DFT results

TiAl (space group #141) by MS-B86bl → density of states within about 0.2 eV of the Fermi energy 0.505 states/eV per atom, ⟨v_F⟩ 2.971 10⁵ m/s
PbCdOCl2 (space group P21/c), (010) surface, 12.1 Å film by HSE06 hybrid DFT → surface energy γ 0.14 J/m^2
Lu4B3C4 (space group #10), Se_C defect (site 2 of 2), 1 of 16 replaced by DFT (PBEsol) → cell parameter a 3.369 Å, b-axis lattice constant 3.466 Å, c 11.87 Å, average distance from the dopant site to its nearest neighbor 2.007 Å, ΔV/V (per-atom volumes) 2.645 %
Au(1 0 0) slab (space group #12), 8.9 Å thick layer by HISS+SOC → theoretical band gap E_g 0.00 eV; vs experiment: bulk Au (Fm-3m): band gap 0 eV (a metal, no gap)
PbBiO2F(0 1 0) slab (space group #11), 7.7 Å thick layer by DFT (PBEsol) → surface energy γ 0.33 J/m^2
FeCo4Pt, (10-10) surface slab, thickness of about 10 Å, with substitution of the outermost Co by Pd by DFT (PBEsol) → density of states within about 0.2 eV of the Fermi energy 0.798 states/eV per atom, spin polarization ratio near the Fermi energy -53.51 %, largest single-site spin moment (m_max) 2.939 μ_B
MgNi (space group P63/mmc), neutral Ni vacancy, 36-atom cell by DFT (PBEsol) → density of states within about 0.4 eV of the Fermi energy 0.736 states/eV per atom
CuGa2AsSe2 (space group Cmc21) by HSE06 hybrid DFT → theoretical band gap E_g 0.83 eV
Cu2Al3 (space group P-3m1), (11-20) surface, 6.1 Å film by r2SCAN meta-GGA → surface energy γ 1.12 J/m^2
Au4InBi (space group #63), Pb_In defect, 12.5% Pb doping by r2SCAN meta-GGA (remark: doubtful) → density of states within about 0.4 eV of the Fermi energy 0.329 states/eV per atom
Rb2NaMnH6(11-20) slab (space group #164), 5.9 Å thick layer by r2SCAN+SOC → total magnetic moment per atom 0.20 μB per atom
Y3Rh3In2 (space group P63/mcm), neutral In-on-Rh antisite, 32-atom cell, from the pure elements by SevenNet-0 (machine-learned potential) → energy of formation 1.44 eV